First-principles data

Task: estimate the MACE-MPA-0 (machine-learned potential) result for Cu10AlCo (space group P-62m).
Answer: elastic modulus C44 40.96 GPa, Poisson's ratio (Hill) 0.340, aggregate compressional wave velocity V_P 4.887 km s⁻¹, polycrystalline shear wave velocity 2.407 km s⁻¹ and Θ_D (elastic) 350.9 K

Task: estimate the PET-MAD-S 1.6 (machine-learned potential) result for CaYAu2Sn2 (space group P-3m1).
Answer: elastic modulus C44 28.93 GPa, Poisson's ratio (Hill) 0.284, aggregate compressional wave velocity V_P 3.344 km s⁻¹, polycrystalline shear wave velocity 1.835 km s⁻¹ and Θ_D (elastic) 210.3 K

Task: estimate the PET-OMat-S (machine-learned potential) result for In3Ga4P3As4 (space group R3m).
Answer: elastic modulus C44 29.56 GPa, Poisson's ratio (Hill) 0.258, theoretical Vickers hardness (H_v, empirical model) 4.998 GPa, aggregate compressional wave velocity V_P 4.586 km s⁻¹, polycrystalline shear wave velocity 2.619 km s⁻¹ and Θ_D (elastic) 296.4 K

Q: What does SevenNet-0 (machine-learned potential) give for Ta2Ru4NiPt (space group P4/mmm)?
A: The elastic modulus C44 is 30.70 GPa, the Poisson's ratio (Hill) is 0.425, the aggregate compressional wave velocity V_P is 4.729 km s⁻¹, the polycrystalline shear wave velocity is 1.704 km s⁻¹ and the Θ_D (elastic) is 235.2 K.

Task: estimate the PET-OMat-S (machine-learned potential) result for LaTi2FeO6 (space group R3).
Answer: elastic modulus C44 59.03 GPa, Poisson's ratio (Hill) 0.327, aggregate compressional wave velocity V_P 6.736 km s⁻¹, polycrystalline shear wave velocity 3.414 km s⁻¹ and Θ_D (elastic) 500.8 K

Task: estimate the PET-MAD-S 1.6 (machine-learned potential) result for alpha-quartz GeO2 (space group P3121).
Answer: elastic modulus C44 34.81 GPa, Poisson's ratio (Hill) 0.225, aggregate compressional wave velocity V_P 4.176 km s⁻¹, polycrystalline shear wave velocity 2.488 km s⁻¹ and Θ_D (elastic) 342.9 K
Experimentally, it has a C44 of 38.6 GPa (single crystal, Brillouin scattering), a longitudinal speed of sound of 4.1 km/s (α-quartz, polycrystal) and a transverse speed of sound of 2.55 km/s (α-quartz, polycrystal). Experimentally, GeO2 (amorphous) has a Poisson's ratio of 0.192. Experimentally, GeO2 (rutile, P42/mnm) has a Debye temperature of 773.3 K (293 K, from elastic constants, Hill average of single-crystal elastic constants, ultrasonic pulse).

Q: What does MACE-MPA-0 (machine-learned potential) give for MoRh2 (space group I4/mmm)?
A: The elastic modulus C44 is 162.3 GPa, the Poisson's ratio (Hill) is 0.267, the aggregate compressional wave velocity V_P is 6.152 km s⁻¹, the polycrystalline shear wave velocity is 3.471 km s⁻¹ and the Θ_D (elastic) is 469.1 K.

Q: What does SevenNet-0 (machine-learned potential) give for TaPd6Bi (space group P4/mmm)?
A: The elastic modulus C44 is 28.52 GPa, the Poisson's ratio (Hill) is 0.391, the aggregate compressional wave velocity V_P is 3.729 km s⁻¹, the polycrystalline shear wave velocity is 1.580 km s⁻¹ and the Θ_D (elastic) is 206.9 K.

Task: estimate the PET-MAD-S 1.6 (machine-learned potential) result for Al3Ga3P2As4 (space group P3m1).
Answer: elastic modulus C44 35.41 GPa, Poisson's ratio (Hill) 0.249, theoretical Vickers hardness (H_v, empirical model) 6.492 GPa, aggregate compressional wave velocity V_P 5.606 km s⁻¹, polycrystalline shear wave velocity 3.242 km s⁻¹ and Θ_D (elastic) 382.1 K

Q: What does SevenNet-l3i5 (machine-learned potential) give for Co7Au2 (space group P-31m)?
A: The elastic modulus C44 is 59.83 GPa, the Poisson's ratio (Hill) is 0.342, the aggregate compressional wave velocity V_P is 4.234 km s⁻¹, the polycrystalline shear wave velocity is 2.076 km s⁻¹ and the Θ_D (elastic) is 295.5 K.

Task: estimate the MACE-MPA-0 (machine-learned potential) result for Hf4AuCdC2 (space group P-6m2).
Answer: elastic modulus C44 51.00 GPa, Poisson's ratio (Hill) 0.286, aggregate compressional wave velocity V_P 3.981 km s⁻¹, polycrystalline shear wave velocity 2.178 km s⁻¹ and Θ_D (elastic) 280.8 K

Q: What does MACE-MPA-0 (machine-learned potential) give for Mn2Hg2SeTe3 (space group P3m1)?
A: The elastic modulus C44 is 11.40 GPa, the Poisson's ratio (Hill) is 0.355, the aggregate compressional wave velocity V_P is 3.065 km s⁻¹, the polycrystalline shear wave velocity is 1.453 km s⁻¹ and the Θ_D (elastic) is 150.6 K.